Calculated properties

When Cu2 S1 Te1 (R3m, no. 160) is calculated with MACE-MPA-0 (machine-learned potential), the volume is 21.4 Å³/atom. We ran DFT (LDA) on Al6 Fe1 Ga2 (P-62m, no. 189) (uud spin arrangement) and found that its volume is 15.0 Å³/atom. We ran MACE-MPA-0 (machine-learned potential) on Co4 Ge4 Ti1 V3 (Pm, no. 6) and found that its volume is 13.2 Å³/atom. We ran rSCAN on Mo1 Ru1 (R-3m, no. 166) and found that its volume is 14.6 Å³/atom. When tetragonal PbWO₄ is calculated with SevenNet-l3i5 (machine-learned potential), the volume is 15.8 Å³/atom. Experiment gives it a volume of 14.89 Å³/atom (diffraction). We ran r2SCAN+D3(BJ) on C₁₈H₁₀F₂N₂O₄ (P-1, no. 2) (external pressure of 1 GPa) and found that its volume is 9.4 Å³/atom. Experimentally, C18H10F2N2O4 (P-1) at ambient pressure has a volume of 10.92 Å³/atom (293 K, diffraction). When Al1 Ga1 In1 Sb3 (P1, no. 1) (atomic ordering with P1 symmetry) is calculated with SevenNet-0 (machine-learned potential), the volume is 28.0 Å³/atom. We ran EAM (force field) on Co3CuAl3 (R3m) (+1.5% uniaxial strain along [0001]) (remark: doubtful: it relaxed to a cell whose proportions differ from the given one's by over 8%) and found that its volume is 13.5 Å³/atom. When ZrTaV4 (Cm) is calculated with PET-OMAD-S (machine-learned potential), the volume is 15.2 Å³/atom. When BaRh2P2 (I4/mmm) is calculated with PET-MAD-S 1.6 (machine-learned potential), the volume is 20.0 Å³/atom. When Cu2 Ge1 Mg1 Te4 (Amm2, no. 38) is calculated with DFT (r2SCAN), the volume is 28.7 Å³/atom. We ran SevenNet-0 (machine-learned potential) on C1 Co2 In1 Rh1 (P4/mmm, no. 123) and found that its volume is 12.2 Å³/atom. We ran MACE-MPA-0 (machine-learned potential) on Nb2 O12 Y5 (C2/m, no. 12) (biaxial ε∥ = +2%, (001) plane) and found that its volume is 14.0 Å³/atom. We ran CHGNet 0.3.0 (machine-learned potential) on Al1 Si1 Ta1 (P2₁/m, no. 11) (biaxial ε∥ = +0.75%, (010) plane) and found that its volume is 15.7 Å³/atom. We ran r2SCAN+D3(BJ) on tetragonal CaTiO3 (I4/mcm) and found that its volume is 11.1 Å³/atom. When it is measured, the volume is 11.76 Å³/atom (298 K, diffraction). When Cu1 In1 Se2 (Cmmm, no. 65) (P2/m ordering, 67% unlike pairs) is calculated with DFT (PBEsol), the volume is 20.8 Å³/atom. In experiments on Cu1 In1 Se2 (I-42d), the volume is 24.29 Å³/atom (diffraction). We ran DFT (PBEsol) on Al2 Co3 Ga2 Mn1 (P4mm, no. 99) and found that its volume is 11.7 Å³/atom. When LaAgW2O8 (I-4) (+1% uniaxial strain along [110]) is calculated with hybrid DFT (HSE06), the volume is 14.3 Å³/atom. When Mo1 Re1 Te4 (P-6m2, no. 187) (external pressure of 4 GPa) is calculated with rev-vdW-DF2, the volume is 23.3 Å³/atom. When Al1 Fe2 Hf1 (Fm-3m, no. 225) (+2% uniaxial strain parallel to [110]) is calculated with DFT (r2SCAN), the volume is 14.5 Å³/atom. We ran DFT (PBEsol) on Hg1 Pb2 Se1 Te2 (I4/mmm, no. 139) and found that its volume is 30.5 Å³/atom. When Bi2 In1 (P6/mmm, no. 191) (+1.6% uniaxial strain parallel to [1-100]) is calculated with optB88-vdW, the volume is 33.4 Å³/atom. When post-perovskite MgGeO3 (Cmcm) is calculated with optB88-vdW, the volume is 9.6 Å³/atom. Experimentally, MgGeO3 (C2/c) has a volume of 10.88 Å³/atom (293 K, diffraction). When GeSb2Te4 (I-4m2) is calculated with optB88-vdW, the volume is 33.6 Å³/atom.